## Rb2AuH in R-3m
WC results
volume: 32 Å³ per atom

## monoclinic TeBr3 in Cm, #8, at 2 GPa
PET-OMat-S+D3(BJ) (machine-learned potential) results
volume: 30 Å³ per atom

## tetragonal Ag5Hf in P4/mmm, #123, biaxial ε∥ = +1%, (001) plane
GGA-PBEsol results
volume: 17 Å³ per atom

## CrB-type niobium monoboride in Cmcm, #63, biaxial ε∥ = +1.6%, (001) plane
SevenNet-0 (machine-learned potential) results
volume: 12 Å³ per atom
lab value: unstrained NbB (Cmcm): volume 11.39 Å³/atom (diffraction)

## rhombohedral Bi2Se3 in R-3m, -1.5% uniaxial strain along [0001]
HSE06+D3(BJ) results
volume: 27 Å³ per atom
lab value: unstrained Bi2Se3 (R-3m): volume 28.38 Å³/atom (diffraction)

## tetragonal Ca4AsSbO in I4mm, #107
DFT-LDA results
volume: 23 Å³ per atom

## ZrRu2Si in Fm-3m, at 1.5 GPa
r²SCAN results
volume: 15 Å³ per atom

## tetragonal AlInCu2S4 in I-42m, #121, -4.5% [001] uniaxial strain
r²SCAN+D3(BJ)-ATM results
volume: 19 Å³ per atom

## rhombohedral BaBiO3 in R-3, -1.6% uniaxial strain along [0001]
GGA-PBEsol results
volume: 16 Å³ per atom
lab value: unstrained BaBiO3 (R-3): volume 16.52 Å³/atom (diffraction)

## triclinic GaPTe3Se in P1, #1
r²SCANh results
volume: 32 Å³ per atom

## ZnAu in P-3m1, 3 + 3 superlattice
r²SCAN results
volume: 16 Å³ per atom
lab value: ZnAu (Pm-3m): volume 15.48 Å³/atom (diffraction)

## tetragonal Mo2H in I41/amd, #141
HSE results
volume: 11 Å³ per atom